Calculated properties

Compound	Symmetry	Case	Theory	Remark	Result	experiment
Bi2 Br5 Cl1	-	nanosheet	r2SCAN	doubtful: the cell and its end members may not have kept one structure	mixing energy relative to isostructural BiBr3 and BiCl3 sheets 0.526 meV/atom	-
WMoS2Se2	P3m1	neutral Mo-on-Se antisite (next to 3 Mo), under -1.5% of biaxial strain in the (0001) plane, 24-atom cell	PBE	-	total magnetization of the cell 2 μB; maximum local spin moment 1.942 μB	-
(11-20)-oriented Cd2 Mg1 O4 Zn1 surface	P3m1	d_slab = 6.8 Å	PBEsol	-	ionisation energy 5.6 eV	-
(001)-oriented rutile-type ZrO2 surface	-	d_slab = 6.5 Å	HSE06@PBE	-	computed bandgap energy 5.9 eV	ZrO2 (phase not stated): band gap 5.8 eV (gate oxide)
TiAl	P4/nmm	(100) surface, 9.8 Å film	r2SCAN	-	E_surf 1.8 J m-2	-
Pt1 Ru1	P-6m2	-	PBEsol	-	electronic density of states near the Fermi level (within about 0.2 eV) 1.349 states/eV per atom; average Fermi velocity 3.672 10⁵ m/s	-
B2 C2 Y1	P4/mbm	-	r2SCAN	-	lattice parameter a 5.334 Å; unit cell dimension c 3.588 Å	a = 5.351, c = 3.561 Å (powder X-ray diffraction)
(110)-oriented Ga1 Sb1 surface	-	d_slab = 17.3 Å	PBEsol	-	E_surf 0.6 J m-2	-
H3 Li4 N3 Zn1	Imm2	-	PBE	-	orientationally averaged electronic relative permittivity εr,∞ 4.192	-
Mo1 S4 Sn1	P-6m2	Nb replacing Mo, 1 of 4 replaced	r2SCAN+rVV10	doubtful: it includes the strain energy of another functional's geometry	substitution energy E_sub -1.2 eV	-
(010)-oriented Al1 Ga2 In1 P4 surface	Cm	d_slab = 5.9 Å	r2SCAN	-	electron affinity (EA) 4.4 eV	-
Pb2 Se1 Te1	R-3m	-	PBEsol	-	average volume per atom 31 Å^3/atom	-
Ir1 Ru5	R32	neutral vacancy on the Ir sublattice, 24 atoms/cell	rev-vdW-DF2	-	electronic density of states near the Fermi level (within about 0.4 eV) 0.925 states/eV per atom	-
Co2 Sc2 Si1 Sn1	Fmm2	-	PBE	-	average volume per atom 16 Å^3/atom	-
Ti2Co3Ga	P63/mmc	-	SevenNet-0 (machine-learned potential)	-	Hill-averaged shear modulus GH 41.64 GPa; Young's modulus E in the Hill approximation 116.3 GPa; elastic stiffness c11 270.4 GPa; elastic stiffness c12 147.4 GPa; elastic stiffness c13 142.8 GPa; elastic stiffness c33 277.0 GPa	-
Ge2 Si6 Ta1 Ti2 V1	C2	-	PET-OMat-S (machine-learned potential)	-	bulk elastic modulus 151 GPa	-
(001)-oriented Mo2 Ta1 surface	Cmcm	d_slab = 6.7 Å	EAM (force field)	-	E_surf 2.2 J m-2	-
Co1 Fe1	-	(010)-oriented slab, ≈12-Å-thick layer, film plane {110} in the underlying cubic frame, outermost Fe exchanged for W	PBEsol	-	E_vac − EF 4.9 eV	-
Ge1 N8 Si2 Sn1 Zr2	Pm	-	PBE	-	conduction-band effective mass 0.60 m_0	-
(11-20)-oriented Si2 Ta1 Ti1 surface	R-3m	d_slab = 5.4 Å	PBE	-	E_vac − EF 4.4 eV	-
rutile TiO2	P42/mnm	-	MACE-MPA-0 (machine-learned potential)	-	E_f -3.2 eV/atom	formation enthalpy -943.9 kJ/mol (298 K, CODATA review of thermochemical data)
cubic BaF2	Fm-3m	neutral F vacancy, 24-atom cell, Ba-rich	SevenNet-l3i5+D3(BJ) (machine-learned potential)	-	E_form -0.3 eV	-
Ca1 Li4 N2	I41/amd	-	HSEsol	-	computed bandgap energy 2.3 eV	-
In2ScGa3N6	Cm	-	PBEsol	-	average volume per atom 13 Å^3/atom	-